CaZn₃Al₄ (P4/mmm) was studied in DFT (r2SCAN), where its a equals 4.198 angstrom, its c lattice constant equals 8.358 angstrom, its calculated density equals 3.880 g/cm3 and its avg. NN distance r_NN equals 2.613 angstrom.

Within LAK, CuSe (Pmmn) (in the CuTe lattice) is found to have a N(E) within ~0.2 eV of E_F of 0.617 states/eV per atom.

Sn₃O₄ (P2₁/c) was studied in DFT (LDA), where its lowest optical phonon frequency at Γ (imaginary shown as negative) equals 79.74 cm^-1.

Within MACE-MPA-0 (machine-learned potential), SrMo₂Ge₂C (P4/mmm) is found to have a maximum zone-centre vibrational frequency of the computational cell of 565.3 cm^-1.

Ag₃Zn (I4/mmm) was studied in hybrid DFT (HSE06), where its calculated E_g equals 0.00 eV.

CaMgLaWO₆ (Cm) was studied in DFT (PBEsol), where its N(E) within ~0.2 eV of E_F equals 0.478 states/eV per atom, its G_VRH equals 47.26 GPa, its Young's modulus (Voigt–Reuss–Hill average) equals 127.5 GPa, its polycrystalline Poisson's ratio ν (Hill average) equals 0.348, its longitudinal sound velocity v_l (polycrystalline) equals 5.795 km s⁻¹ and its isotropic aggregate V_S equals 2.794 km s⁻¹.

Measurements on TiSi (Pnma) find a formation enthalpy of -164.6 kJ/mol (298 K). TiSi (P4/mmm) was studied in rev-vdW-DF2 (remark: doubtful: it includes the strain energy of another functional's geometry), where its formation enthalpy equals 0.03 eV atom⁻¹.

Cd2Zn3STe4 (R3m) was studied in DFT (LDA), where its formation enthalpy equals -0.29 eV atom⁻¹.

Within DFT (r2SCAN), Be₆S₅O (P31m) (+1.6% isotropic strain within the (0001) plane) is found to have a static dielectric constant κ of 8.0.

Within DFT (r2SCAN), Al₈P₄As₃Sb (P3m1) (-0.75% uniaxial deformation along [112̄0]) is found to have an energy relative to the unstrained structure of 0.487 meV atom⁻¹ and a uniaxial tensile stress (negative in compression) of -0.931 GPa.

Zn₆S₅Te (Cm) was studied in DFT (PBEsol), where its formation enthalpy equals -0.72 eV atom⁻¹.

Within DFT (LDA), GaAlPN (Pmm2) is found to have a bulk modulus of 132 GPa.

Within optB88-vdW, IrNiSi₂ (Pmn2₁) is found to have a volume per atom of 13.7 A^3/atom.

Experiment gives Ta (Pm-3n) a = 5.295 Å (A15 (beta-W type), 293 K, powder X-ray diffraction). Experiment gives Ta (Im-3m) a density of 16.654 g/cm³ (given as specific gravity). Ta (Pm3̄n) was studied in DFT (r2SCAN), where its calculated density equals 16.19 g/cm3, its avg. NN distance r_NN equals 2.726 angstrom, its a equals 5.295 angstrom and its mean first-shell distance at the Ta site equals 3.051 angstrom.

Within DFT (PBEsol), Mg₂PbS₃ (P3̄m1) (remark: without LO-TO splitting) is found to have an ω_max(Γ) of 343 cm^-1.

Experimentally, Rb2SnCl6 (Fm-3m) has a refractive index of 1.665 (powder, at 589 nm, grain immersion in white light). Within DFT (r2SCAN), vacancy-ordered double perovskite Rb2SnCl6 (Fm-3m) is found to have a lowest optical phonon frequency at Γ (imaginary shown as negative) of 29.28 cm^-1, an average ε_∞ of 2.738, a directionally averaged long-wavelength refractive index of 1.655 and a n_e − n_o of 0.000.

Within PET-OMat-S (machine-learned potential), TaRuIrRh (Pmmm) is found to have a lowest optical phonon frequency at Γ (imaginary shown as negative) of 118.0 cm^-1.

Within HSE06+BSE, wurtzite BeSe is found to have a refractive index at 589 nm including excitonic effects of 2.673.

Within DFT (r2SCAN), GaAlB₂P₄ (Amm2) (remark: doubtful) is found to have an effective mass of electrons of 0.37 m_e.

Within hybrid DFT (HSE06), V3PtN (Pm-3m) is found to have a lowest optical phonon frequency at Γ (imaginary shown as negative) of 150.4 cm^-1.

Within optB88-vdW, Ti3W2Ru (P4/mmm) is found to have a calculated E_g of 0.00 eV.

Within HSE06+D3(BJ), Hf₂SnS₄Se₂ (P3m1) is found to have a calculated direct band gap of 2.003 eV.

Within DFT (PBEsol), Ga3AlSbAs3 (Amm2) is found to have a volume per atom of 24.1 A^3/atom.

Within DFT (PBEsol), ZnMoN2 (P63/mmc) is found to have a lowest optical phonon frequency at Γ (imaginary shown as negative) of 67.09 cm^-1, an average ε_∞ of 14.16 and a directionally averaged long-wavelength refractive index of 3.764.

Experiment gives CV2 (β, hexagonal, P63/mmc) a formation enthalpy of -147.4 kJ/mol (298 K). CV2 (P-3m1) was studied in PET-MAD-S 1.6 (machine-learned potential), where its formation enthalpy equals -0.60 eV atom⁻¹.

NaYRuH6 (F-43m) (-0.8% biaxial strain in the (111) plane) was studied in vdW-DF-cx, where its calculated E_g equals 2.53 eV.

Within DFT (PBEsol), ordered BaS₀.₂Se₀.₈ (Immm) (+0.8% uniaxial deformation along [010]) is found to have a lowest optical phonon frequency at Γ (imaginary shown as negative) of 49.09 cm^-1, an average ε_∞ of 5.379 and a directionally averaged long-wavelength refractive index of 2.319.

AsSI (P2₁/m) was studied in rVV10, where its calculated direct band gap equals 1.403 eV.

Sc₆N₃SO₂ (C2/m) was studied in DFT (PBEsol), where its volume per atom equals 12.0 A^3/atom.

CaAg₂Ga₃ (P6/mmm) was studied in PET-OMAD-S (machine-learned potential), where its G_VRH equals 32.98 GPa, its Young's modulus (Voigt–Reuss–Hill average) equals 85.25 GPa, its C11 equals 108.3 GPa, its C12 equals 41.57 GPa, its C13 equals 44.02 GPa and its C33 equals 146.7 GPa.

Within DFT (LDA), BaCu₂ (Fd3̄m) is found to have a N(E) within ~0.2 eV of E_F of 0.349 states/eV per atom, a G_VRH of 19.28 GPa, a Young's modulus (Voigt–Reuss–Hill average) of 52.30 GPa, a C11 of 87.91 GPa, a C12 of 47.11 GPa and a C44 of 18.56 GPa.

Within PET-MAD-S 1.6 (machine-learned potential), Co₃Si (P6₃/mmc) is found to have a volume per atom of 10.1 A^3/atom.